[PBEsol] trigonal Zn3SSe2 (No. 156): calculated smallest direct gap = 1.339 eV
[HSE06] monoclinic Ca2GeS4 (No. 11), at the lattice parameters of Sr2GeS4: calculated smallest direct gap = 3.316 eV
[PBEsol] Ag2Se (Cmcm), on the lattice of Ag2S: calculated smallest direct gap = 0.656 eV [experimental value: unstrained Ag2Se (P212121): band gap 0.2 eV (polycrystal)]
[HSE06] Al4PAsSb2 (Cm), +3% uniaxial strain along [001], other dimensions held: calculated smallest direct gap = 1.641 eV, hole mass (harmonic mean over directions) = 0.266 m_e, energy relative to the unstrained cell = 8.544 meV/atom, uniaxial stress, positive in tension = 3.599 GPa
[PBEsol] hexagonal CaAl2As2 (No. 194): calculated smallest direct gap = 1.055 eV
[LDA] C6N6O3 (P21): calculated smallest direct gap = 2.824 eV
[PBEsol] rhombohedral Cd3Mg5Se4Te4 (No. 160): calculated smallest direct gap = 0.711 eV
[r2SCAN0] tetragonal K3GaF6 (No. 87): calculated smallest direct gap = 9.627 eV
[HSE06+D3] triclinic C4H12F4O2Se2Sn2 (No. 2): calculated smallest direct gap = 5.109 eV
[HSE06] double perovskite LiLa2NbO6, (001) in-plane biaxial strain of +1.2%: calculated smallest direct gap = 5.225 eV, energy relative to the unstrained cell = 1.505 meV/atom, mean in-plane stress, positive in tension = 1.740 GPa
[r2SCAN] K2ZrCu2S4 (C2/m) (remark: doubtful: the gap is so narrow that the bands may be crossed or inverted): calculated smallest direct gap = 0.131 eV
[HSE06] In2GaBNP3 (P1), -2% biaxial strain in the (010) plane: calculated smallest direct gap = 0.723 eV, energy relative to the unstrained cell = 9.620 meV/atom, mean in-plane stress, positive in tension = -4.405 GPa